Simulation summary

cubic CaF2, +2% [001] uniaxial strain | revPBE+D3(BJ) | volume 14.2 Å³ per atom; vs experiment: unstrained CaF2 (Fm-3m): volume = 13.59 Å³/atom (diffraction)
BaSrHfSnO6 [Pmmm, no. 47], +1.6% [010] uniaxial strain | PET-OMAD-S (machine-learned potential) | volume 14.0 Å³ per atom
Nb4AlC3 MAX phase, ε_biax = -0.75% in the (11-20) plane | r2SCAN | volume 12.8 Å³ per atom
Mo4S3Se4Te [Pm, no. 6], -0.5% [010] uniaxial strain | PBE+D3(BJ) | volume 19.2 Å³ per atom
LaGaO3 [P6_3/mmc, no. 194], 3 GPa | PBEsol | volume 13.7 Å³ per atom; vs experiment: LaGaO3 (Pnma) at ambient pressure: volume = 11.74 Å³/atom (diffraction)
ScTaO4 [Cmc21], at 3 GPa | MACE-MPA-0+D3(BJ) (machine-learned potential) | volume 12.5 Å³ per atom
TaMoO4 [P21/c] | MACE-MPA-0 (machine-learned potential) | volume 11.4 Å³ per atom
W6CoCu [Pm-3, no. 200] | WC | volume 14.7 Å³ per atom
TiSi [Cmmm, no. 65], -1% [001] uniaxial strain | PBEsol | volume 14.1 Å³ per atom
TaVNbCN2 [Amm2, no. 38] | PBEsol | volume 10.7 Å³ per atom
CdZn2O3 [Cm, no. 8] | LDA | volume 12.8 Å³ per atom
diopside (CaMgSi2O6) [C2/c, no. 15] | rigid-ion Morse (force field) | volume 11.3 Å³ per atom; vs experiment: volume = 10.97 Å³/atom (diffraction)
HfZrMnSi4 [Cmcm, no. 63] | PBE | volume 16.0 Å³ per atom
HfZr2TiSe8 [P-4m2, no. 115] | PBE | volume 23.5 Å³ per atom
MgZnGe2O4 [Pm, no. 6] | PBE | volume 16.4 Å³ per atom
Bi2O2Se [I4/mmm, no. 139], ε_biax = +1.6% in the (001) plane | PBEsol | volume 18.6 Å³ per atom; vs experiment: unstrained Bi2O2Se (I4/mmm): volume = 18.49 Å³/atom (diffraction)
Nb2CO [P-6m2, no. 187] | SevenNet-0 (machine-learned potential) | volume 11.4 Å³ per atom
TiSSe [P-3m1, no. 164] | PBE+D3(BJ) | volume 19.2 Å³ per atom
CdZnSn2O6 [R3, no. 146], ε_biax = +2% in the (10-10) plane | PBEsol | volume 12.5 Å³ per atom
WMoS2Se2 [P3m1, no. 156], ε_biax = +0.75% in the (0001) plane | PET-MAD-S 1.6+D3(BJ) (machine-learned potential) | volume 19.5 Å³ per atom
GaAlO3 [R3m] | TPSS | volume 10.9 Å³ per atom
Al2SeS [Pmn2_1, no. 31] | PBE | volume 25.4 Å³ per atom
MgSnP2C2 [Pmm2, no. 25] | PBEsol | volume 18.8 Å³ per atom
AlCu [R-3m, no. 166], +1.2% [0001] uniaxial strain | PET-OMat-S (machine-learned potential) | volume 13.7 Å³ per atom; vs experiment: unstrained AlCu (C2/m): volume = 14.03 Å³/atom (diffraction)